Calculated properties

compound, space group, theory, remark, highest Γ-point phonon frequency [cm⁻¹], experiment
SrTiO3, R3m, rigid-ion Morse (force field), doubtful; without LO-TO splitting, 689, "SrTiO3 (cubic perovskite, Pm-3m): highest zone-centre phonon 546.1 cm⁻¹ (single crystal, 300 K, FTIR reflectivity)"
alpha-germanium(II) telluride, "R3m, No. 160", RPBE, without LO-TO splitting, 148, "highest zone-centre phonon 127 cm⁻¹ (rhombohedral ferroelectric, Raman scattering)"
La2MnTiO6, "Fm-3m, No. 225", MACE-MPA-0 (machine-learned potential), without LO-TO splitting, 668, -
Pd4GeSi, "Pmmn, No. 59", MACE-MPA-0 (machine-learned potential), without LO-TO splitting, 334, -
Rb3Cl2Br, "P-3m1, No. 164", optB88-vdW, without LO-TO splitting, 124, -
HfSSe, "P3m1, No. 156", PBE+D3(BJ), without LO-TO splitting, 304, -
MgOsO3, "R-3, No. 148", PET-OMat-S (machine-learned potential), without LO-TO splitting, 714, -
MgS (magnesium monosulfide), "P3m1, No. 156", r2SCAN, without LO-TO splitting, 425, MgS (Fm-3m): highest zone-centre phonon 240 cm⁻¹ (infrared spectroscopy)
PdPtNi2, "P2/m, No. 10", EAM (force field), without LO-TO splitting, 272, -
LaBi2RuO6, R3, PET-OMat-S (machine-learned potential), without LO-TO splitting, 561, -
WCrO6, "P4/mbm, No. 127", PET-OMAD-S (machine-learned potential), without LO-TO splitting, 1024, -
rock-salt indium mononitride, -, RPBE, without LO-TO splitting, 241, "InN (F-43m): highest zone-centre phonon 457 cm⁻¹ (film, Raman scattering)"
BAl2N2As, "I-4m2, No. 119", PET-OMAD-S (machine-learned potential), without LO-TO splitting, 886, -
rock-salt lutetium monoselenide, "Fm-3m, No. 225", PBE+D3(BJ), without LO-TO splitting, 199, -
MoNi, "R-3m, No. 166", PET-OMat-S (machine-learned potential), without LO-TO splitting, 219, -
Ga2AsSb, Pmn21, r2SCAN, without LO-TO splitting, 258, -